ScVGe₄ in F222, #22, under biaxial strain of +0.5% in the (010) plane by PET-OMat-S (machine-learned potential) → mean atomic volume 16.8 Å3/atom
Cd₃In in Immm, #71, uniaxial strain ε = +1.6% along [100] by PBE+D3(BJ) → mean atomic volume 23.4 Å3/atom
TiTaWMo in Cmm2, -0.8% biaxial strain in the (010) plane by DFT (LDA) → mean atomic volume 15.6 Å3/atom
Ti₃W₂VN₆ in Amm2, #38, under 6 GPa pressure by DFT (LDA) → mean atomic volume 9.0 Å3/atom
ordered Hf₀.₂₅Ti₀.₇₅O₂ in Cmmm, #65, under biaxial strain of -0.75% in the (010) plane by GFN1-xTB (tight binding) → mean atomic volume 9.6 Å3/atom
BP in P-6m2 by DFT (LDA) → mean atomic volume 15.5 Å3/atom [observed: BP (F-43m): volume 11.68 Å³/atom (diffraction)]
NiSiAs in F4̄3m, #216 by DFT-PBE → mean atomic volume 15.6 Å3/atom
ordered Ge₀.₇₅Sn₀.₂₅ in R3m, #160, uniaxial strain ε = +3% along [112̄0] by SevenNet-l3i5 (machine-learned potential) → mean atomic volume 26.6 Å3/atom
SrLaGaO4 in I4mm, +1% uniaxial strain along [110] by DFT-PBEsol → mean atomic volume 13.2 Å3/atom
Ti₃Ta₂Ru₄Cu in P4mm, #99, under biaxial strain of -0.8% in the (001) plane by DFT-PBEsol → mean atomic volume 14.5 Å3/atom
Si₂GeO₆ in C222, #21, under biaxial strain of +1% in the (001) plane by rigid-ion Morse (force field) → mean atomic volume 15.0 Å3/atom
wurtzite GaAs in P63mc, +0.75% biaxial strain in the (0001) plane by DFT-PBEsol → mean atomic volume 23.3 Å3/atom [observed: unstrained GaAs (F-43m): volume 22.59 Å³/atom (diffraction)]
Ir₃Pt in Pm3̄m, #221 by rVV10 → mean atomic volume 15.3 Å3/atom
ordered Si₀.₅Ge₀.₅ in Cm, #8 by DFT-PBEsol → mean atomic volume 21.3 Å3/atom
Sr₃ZrSn₂O₉ in P3̄m1, #164 by SevenNet-0 (machine-learned potential) → mean atomic volume 14.2 Å3/atom
SiSSe in P3m1, #156 by PET-OMat-S+D3(BJ) (machine-learned potential) → mean atomic volume 19.8 Å3/atom